Simulation summary

- GeSi7 (space group I-42m): HSE06@PBE calculated smallest direct gap 1.260 eV
- BaSrF4 (space group Pmn21), +3.6% shear strain between [010] and [100]: DFT (PBEsol) calculated smallest direct gap 6.600 eV
- ordered Cd$_{0.5}$Hg$_{0.5}$S (space group Pmm2), ε$_{biax}$ = -3% in the (100) plane: PBE0@PBE calculated smallest direct gap 1.666 eV
- BrCl$_2$Cs$_3$IK (space group P4/mmm): DFT-LDA calculated smallest direct gap 3.804 eV
- SiO2 (space group P6422), -0.5% uniaxial strain along [11-20]: r2SCAN meta-GGA calculated smallest direct gap 6.475 eV; vs expt.: unstrained SiO2 (P42/mnm): optical gap 8.75 eV (single crystal, 290 K, optical absorption threshold)
- indium gallium aluminum antimonide (In$_2$GaAlSb$_4$) (space group Cm): DFT-LDA (remark: doubtful: the gap is so narrow that the bands may be crossed or inverted) calculated smallest direct gap 0.085 eV
- ordered In$_{0.5}$Ga$_{0.5}$Te (space group I222): HSEsol (remark: doubtful: the step to a band edge, which was taken from another method's bands, may not hold here) calculated smallest direct gap 0.499 eV
- yttrium scandium aluminum nitride (Y$_2$ScAlN$_4$) (space group P2/m): HSE03 calculated smallest direct gap 1.072 eV
- GeSSb$_2$Te$_3$, 2D sheet, in-plane uniaxial ε = +3%, ⊥ shortest lattice translation: HSE03 calculated smallest direct gap 0.472 eV
- GeLi$_2$O$_6$Te (space group R3), ε$_{biax}$ = +2% in the (0001) plane: GW (G0W0 from PBE) calculated smallest direct gap 3.271 eV; vs expt.: unstrained GeLi2O6Te (R3): band gap 4.65 eV (powder, diffuse reflectance)
- CsI (space group Fm-3m): GW (G0W0 from PBE) calculated smallest direct gap 5.867 eV; vs expt.: CsI (B2 (CsCl-type), Pm-3m): band gap 6.3 eV
- lead zinc tin sulfide (Pb$_3$ZnSnS$_5$) (space group I4mm): DFT (PBEsol) calculated smallest direct gap 0.669 eV
- CaRh2O4 (space group Fd-3m), +4.5% shear strain between [001] and [110]: HSE06@PBE calculated smallest direct gap 2.974 eV
- Al$_2$NP (space group R3m), +1% uniaxial strain parallel to [1$\bar{1}$00]: HSE06 hybrid DFT calculated smallest direct gap 0.264 eV
- I$_2$LuNbP$_2$ (space group Pm), ε$_{biax}$ = +4.5% in the (100) plane: GW (G0W0 from PBE) (remark: doubtful) calculated smallest direct gap 1.841 eV
- GeN$_4$Si$_2$ (space group Imma), sheared by +2.25% between the [010] and [001] axes: HSE06@PBE calculated smallest direct gap 3.111 eV
- MgO$_7$Si$_2$Sn (space group C2), sheared by +3.38% between the [001] and [010] axes: HSE06@PBE calculated smallest direct gap 5.077 eV
- 3C-CSi, +1.5% uniaxial deformation along [110], cell otherwise fixed: PW91 calculated smallest direct gap 4.450 eV; vs expt.: unstrained CSi (3C, F-43m): smallest direct gap 6.0 eV (298 K)
- beryllium zinc oxide (Be$_3$ZnO$_4$) (space group I$\bar{4}$2m): r2SCAN+D3(BJ) calculated smallest direct gap 5.185 eV
- ordered In$_{0.75}$Al$_{0.25}$P (space group P3m1): DFT (PBE) calculated smallest direct gap 0.929 eV; vs expt.: In0.75Al0.25P (alloy, P63mc): band gap 2.05 eV (nanostructure, 300 K, cathodoluminescence)
- cadmium magnesium sulfide (Cd$_2$MgS$_3$) (space group P3m1): LDA (VWN) calculated smallest direct gap 1.367 eV
- demicheleite-(I) (BiIS), +3% uniaxial strain parallel to [010]: DFT-LDA calculated smallest direct gap 1.561 eV; vs expt.: unstrained BiIS (Pnma): smallest direct gap 1.63 eV (room-temperature photoluminescence peak)
- MgZnO2 (space group P3m1): optB86b-vdW calculated smallest direct gap 1.663 eV; vs expt.: MgZnO2 (alloy, P63mc): band gap 4.5 eV (film)
- aluminum niobium carbide (AlNbC$_2$) (space group P6$_3$mc), keeping the GaNbC$_2$ lattice: HSE06@PBE calculated smallest direct gap 1.954 eV
- ordered Hf$_{0.5}$Ti$_{0.5}$O$_2$ (space group P$\bar{4}$2$_1$m), keeping the HfSnO$_4$ lattice: DFT (PBEsol) calculated smallest direct gap 2.296 eV
- wurtzite OZn (space group P6$_3$mc), ε$_{biax}$ = -1.6% in the (0001) plane: HSE06@PBE calculated smallest direct gap 2.571 eV; vs expt.: unstrained OZn (hexagonal, P63mc): band gap 3.35 eV
- Ge$_3$N$_8$SiSn$_2$ (space group C2), ε$_{biax}$ = +3.6% in the (001) plane, all other strains zero: PBE0@PBE calculated smallest direct gap 2.441 eV
- ordered In$_{0.5}$Ga$_{0.5}$S (space group P$\bar{6}$m2), -2.25% uniaxial deformation along [1$\bar{1}$00], cell otherwise fixed: vdW-DF-cx calculated smallest direct gap 1.197 eV
- indium vanadium oxide (InVO$_4$) (space group I4$_1$/a), keeping the LuVO$_4$ lattice: PBE0 calculated smallest direct gap 3.971 eV
- beta-GaSe (space group P6$_3$/mmc): HSE06 hybrid DFT calculated smallest direct gap 1.710 eV; vs expt.: smallest direct gap 1.97 eV (powder, diffuse reflectance)
- FeAsS (space group P21/c), -3% biaxial strain in the (100) plane: HSEsol (remark: doubtful) calculated smallest direct gap 1.759 eV; vs expt.: unstrained FeAsS (P21/c): band gap 0.78 eV
- calcium zinc oxide (CaZnO$_2$) (space group R$\bar{3}$m): r2SCAN meta-GGA calculated smallest direct gap 2.852 eV